Formula & Space group & Case & experiment & Functional & Remark & Magnetic moment [μB/atom] \\
\hline
ZnMoF$_{6}$ & No. 148 & - & - & AK13 & - & 0.2 \\
Mn7NiN2 & P4/mmm & - & - & HSE & doubtful & 1.3 \\
Pb$_{2}$YFe$_{3}$O$_{8}$ & No. 123 & - & - & r²SCAN & - & 1.0 \\
MnFe7 & Fm-3m & - & - & HSE12s & - & 3.3 \\
FeIr4Ni2Pd & Pm & - & - & LDA & - & 0.4 \\
YFeB & No. 129 & at 4 GPa & - & rMS-RPBEl & - & 0.5 \\
Sc$_{4}$CoAg$_{3}$ & No. 123 & +1.2% uniaxial strain along [001] & - & GGA-PBEsol & - & 0.0 \\
Ru2CoAl & P4/mmm & - & - & optPBE-vdW & - & 0.4 \\
MnCo$_{2}$Al & No. 225 & - & saturation moment per atom 1.018 μB & PBEsol+SOC & - & 1.0 \\
ErIrSi3 & I4mm & -0.8% uniaxial strain along [001] & - & MGGAC & - & 0.5 \\
HfTi$_{2}$Cr$_{2}$N$_{5}$ & No. 160 & - & - & GGA-PBEsol & - & 0.4 \\
MnPd$_{2}$Al & No. 139 & on the lattice of MnPd2Ga & - & GGA-PBEsol & - & 1.0 \\